At the PBEsol level, Ge₃SiO₈ [P2/m, No. 10] shows a lattice parameter a of 4.364 Å, a b lattice parameter of 2.836 Å, a length of lattice vector c of 8.750 Å, a crystal density of 5.734 g/cm3, an average distance from each atom to its closest neighbor of 1.840 Å and a cell angle beta (conventional cell) of 90.36 degrees. At the rigid-ion Morse (force field) level, delafossite CuAlO2 [R-3m] shows a V/N of 9.8 A^3/atom. Experimentally, it has a volume of 10.04 Å³/atom (diffraction). At the PBE0 level, MnO₂ [P4₂nm, No. 102] (+1% uniaxial strain along [110], other dimensions held) shows a magnetic moment of 0.00 μB per atom. According to PBE, TaNbN2 [P-6m2] (-3.6% biaxial strain in the (0001) plane, other dimensions held) has a N(E) within ~0.2 eV of EF of 0.063 states/eV per atom, an E(ε) − E(0) of 78.76 meV/atom and an average in-plane normal stress (+ tensile, − compressive) of -34.27 GPa.